{"formula": "monoclinic Cu2CdSnTe3S", "sg": "Cm, #8", "case": "conduction-band electrons", "xc": "r2SCAN with spin–orbit coupling", "remark": "The undoped crystal's own electrons and holes change the coefficient by 10 μV/K or more up to 10¹⁸ per cm³ at 300 K, up to 10¹⁹ at 600 K and up to 10¹⁹ at 900 K, and the second set's often at heavier doping and lower temperature too. Those values hang on the gap, and on giving electrons and holes the same relaxation time. r2SCAN usually makes a gap too narrow. HSE06 gives these bands a gap of 0.62 eV", "Seebeck coefficient at 600 K (doping 1e+18 per cm³) [μV/K]": -98, "Seebeck coefficient at 600 K (doping 1e+19 per cm³) [μV/K]": -168, "Seebeck coefficient at 600 K (doping 1e+20 per cm³) [μV/K]": -100}
{"formula": "olivine-type NaErGeO4", "case": "at 300 K", "xc": "r²SCAN", "lattice thermal conductivity (a) [W/(m K)]": 3.9, "lattice thermal conductivity (b) [W/(m K)]": 6.1, "lattice thermal conductivity (c) [W/(m K)]": 4.5}
{"formula": "2H delafossite cuprous aluminate", "case": "conduction-band electrons", "xc": "PBEsol on HSE06 bands", "drift mobility at 300 K (a) [cm²/(V s)]": 84, "drift mobility at 300 K (c) [cm²/(V s)]": 210}
{"formula": "triclinic Al11O15N", "sg": "P1, #1", "xc": "r²SCAN", "volume [Å³ per atom]": 9.2}
{"formula": "rhombohedral AgAsSe2", "sg": "R-3m, #166", "case": "conduction-band electrons", "xc": "HSE06 with spin–orbit coupling", "Seebeck coefficient at 900 K (doping 1e+18 per cm³) [μV/K]": -56, "Seebeck coefficient at 900 K (doping 1e+19 per cm³) [μV/K]": -145, "Seebeck coefficient at 900 K (doping 1e+20 per cm³) [μV/K]": -244, "Seebeck coefficient at 900 K (doping 1e+21 per cm³) [μV/K]": -106}
{"formula": "triclinic NiSnF4", "sg": "P-1, #2", "xc": "r2SCAN+U", "highest phonon frequency [cm-1]": 515, "highest longitudinal phonon frequency at gamma [cm-1]": 510, "mean phonon frequency [cm-1]": 238, "Debye temperature of the mean phonon frequency [K]": 457, "widest phonon gap [cm-1]": 0, "zero point energy [meV/atom]": 44.3}
{"formula": "tetragonal Li2SrGeS4", "sg": "I-42m, #121", "case": "at 600 K", "xc": "r²SCAN", "cubic forces at classical thermal displacements percent of harmonic": 25, "four phonon percent of heat carrying phonons scattering": 14, "tunnelling percent of conductivity": 14}
{"formula": "orthorhombic CoGe (cobalt monogermanide)", "sg": "Pnma, #62", "xc": "r²SCAN", "rms displacement along one axis at 298 K (Co) [Å]": 0.064, "rms displacement along one axis at 298 K (Ge) [Å]": 0.064}
{"formula": "3R-WS2", "sg": "R3m", "case": "at 300 K", "xc": "r2SCAN+rVV10", "median free path (heat carriers) [nm]": 330, "median speed (heat carriers) [km/s]": 3.0, "median lifetime (heat carriers) [ps]": 67}
{"formula": "tetragonal Nb4NiSi", "sg": "P4/mcc, #124", "xc": "r²SCAN", "electron phonon coupling lambda": 0.63, "three lowest branches share of lambda [%]": 17, "superconducting temperature [K]": 3.9, "superconducting temperature anisotropic [K]": 4.3, "superconducting temperature by McMillan's formula [K]": 4.2, "superconducting temperature by Allen and Dynes formula [K]": 4.3, "experimental value": "electron–phonon coupling constant 0.6 (by McMillan's formula, from heat capacity), superconducting temperature 7.7 K"}
{"formula": "rhombohedral BiScCr2O6", "sg": "R3, #146", "xc": "r2SCAN+U and HSE06", "strongest infrared line [cm-1]": 407, "strongest infrared line's intensity [km/mol]": 3017, "total infrared intensity [km/mol]": 10608, "highest polar longitudinal frequency [cm-1]": 707}
{"formula": "monoclinic ZnCoF5", "sg": "C2/c, #15", "xc": "r2SCAN+U and HSE06", "static dielectric constant": 11.9}